First-principles data

Formula & Symmetry & System & Theory & Result & observed \\
\hline
cubic Rh2Gd & No. 227 & - & GGA-PBEsol & calculated density 11.61 g/cm³; average nearest-neighbor distance ⟨dNN⟩ 2.790 Å; lattice parameter along the a axis 7.462 Å; mean Gd-site bond distance (CN = 16) 3.128 Å & a = 7.47 Å (MgCu2 type, Rh-rich sample) \\
orthorhombic ordered RbTa0.5Nb0.5O3 & No. 25 & - & GGA-PBEsol & calculated density 5.619 g/cm³; average nearest-neighbor distance ⟨dNN⟩ 2.081 Å; lattice parameter along the a axis 3.830 Å; unit-cell parameter b 7.658 Å; unit-cell parameter c 5.450 Å; mean Rb-site bond distance (CN = 12) 3.189 Å & - \\
hexagonal GaTlSSe & No. 187 & - & r2SCAN+D3(BJ) & calculated density 6.114 g/cm³; average nearest-neighbor distance ⟨dNN⟩ 2.517 Å; lattice parameter along the a axis 3.855 Å; unit-cell parameter c 16.25 Å; mean Tl-site bond distance (CN = 4) 2.636 Å & - \\
RhAl4 & R-3m & - & GGA-PBE & calculated density 4.451 g/cm³; average nearest-neighbor distance ⟨dNN⟩ 2.656 Å; lattice parameter along the a axis 2.918 Å; mean Rh-site bond distance (CN = 6) 2.550 Å & - \\
LiGe2N3 & Cmc21 & - & GGA-PBEsol & calculated density 4.854 g/cm³; average nearest-neighbor distance ⟨dNN⟩ 1.865 Å; lattice parameter along the a axis 9.546 Å; unit-cell parameter b 5.516 Å; unit-cell parameter c 5.046 Å; mean Ge-site bond distance (CN = 4) 1.858 Å & a = 9.557, b = 5.52, c = 5.049 Å (293 K, powder XRD, on the paper's own axes) \\
cubic LaPbBaPO6 & No. 216 & +1% (001) biaxial strain & GGA-PBEsol & calculated density 7.431 g/cm³; average nearest-neighbor distance ⟨dNN⟩ 2.027 Å; shortest P–X distance (X in the first shell) 1.722 Å; longest center-to-vertex distance in the P coordination polyhedron 1.749 Å; strain perpendicular to the (001) plane -0.678 % & - \\
tetragonal barium disulfide & No. 139 & - & GGA-PBE & calculated density 3.593 g/cm³; average nearest-neighbor distance ⟨dNN⟩ 2.508 Å; lattice parameter along the a axis 4.332 Å; unit-cell parameter c 9.922 Å; mean radius of the first coordination shell around the sulfur site 2.139 Å & BaS2 (YbS2 type, C2/c): density = 3.84 g/cm³ (single crystal, X-ray density, X-ray diffraction) \\
HfCoSi2 & Pmmm & - & GGA-PBEsol & calculated density 8.939 g/cm³; average nearest-neighbor distance ⟨dNN⟩ 2.663 Å; lattice parameter along the a axis 3.741 Å; unit-cell parameter b 3.791 Å; unit-cell parameter c 3.845 Å; mean Co-site bond distance (CN = 12) 2.682 Å & - \\
ZnWO3 & R-3c & - & GGA-PBE & calculated density 8.993 g/cm³; average nearest-neighbor distance ⟨dNN⟩ 2.026 Å; lattice parameter along the a axis 5.454 Å; unit-cell parameter c 12.78 Å; mean W-site bond distance (CN = 6) 2.025 Å & - \\
WC-type NbN & P-6m2 & - & r²SCAN & calculated density 8.204 g/cm³; average nearest-neighbor distance ⟨dNN⟩ 2.228 Å; lattice parameter along the a axis 2.950 Å; unit-cell parameter c 2.872 Å; d_min(Nb–any atom) 2.228 Å & a = 2.95, c = 2.772 Å (WC type, N-deficient, NbN0.80-NbN0.90); NbN (hexagonal): density = 8.43 g/cm³ \\
cubic trizirconium tetranitride & No. 220 & - & GGA-PBEsol & calculated density 5.027 g/cm³; average nearest-neighbor distance ⟨dNN⟩ 2.063 Å; lattice parameter along the a axis 7.581 Å; mean Zr-site bond distance (CN = 4) 2.063 Å & Zr3N4 (cubic (c-Zr3N4), I-43d): density = 7.15 g/cm³ \\
monoclinic InScSiGeO7 & No. 5 & ordered, space group C2, 100% unlike pairs & r²SCAN & calculated density 4.575 g/cm³; average nearest-neighbor distance ⟨dNN⟩ 1.758 Å; lattice parameter along the a axis 10.44 Å; unit-cell parameter b 8.689 Å; unit-cell parameter c 6.615 Å; angle β between the conventional lattice vectors a and c 115.6 ° & - \\
CuPt-ordered InP0.5As0.5 & No. 160 & - & GGA-PBEsol & calculated density 5.198 g/cm³; average nearest-neighbor distance ⟨dNN⟩ 2.571 Å; lattice parameter along the a axis 4.231 Å; unit-cell parameter c 20.75 Å; mean As-site bond distance (CN = 4) 2.617 Å & - \\
tetragonal CrTiPb2O6 & No. 123 & - & GGA-PBE & calculated density 8.384 g/cm³; average nearest-neighbor distance ⟨dNN⟩ 2.109 Å; lattice parameter along the a axis 3.920 Å; unit-cell parameter c 7.865 Å; mean Cr-site bond distance (CN = 6) 1.950 Å & - \\
rhombohedral YbNaTe2 & No. 166 & - & GGA-PBE & calculated density 5.993 g/cm³; average nearest-neighbor distance ⟨dNN⟩ 3.106 Å; lattice parameter along the a axis 4.369 Å; unit-cell parameter c 22.69 Å; mean Te-site bond distance (CN = 6) 3.155 Å & - \\
rhombohedral Cs2SiCl3I3 & No. 160 & - & GGA-PBEsol & calculated density 3.926 g/cm³; average nearest-neighbor distance ⟨dNN⟩ 2.716 Å; lattice parameter along the a axis 7.836 Å; unit-cell parameter c 18.64 Å; mean Si-site bond distance (CN = 3) 2.198 Å & - \\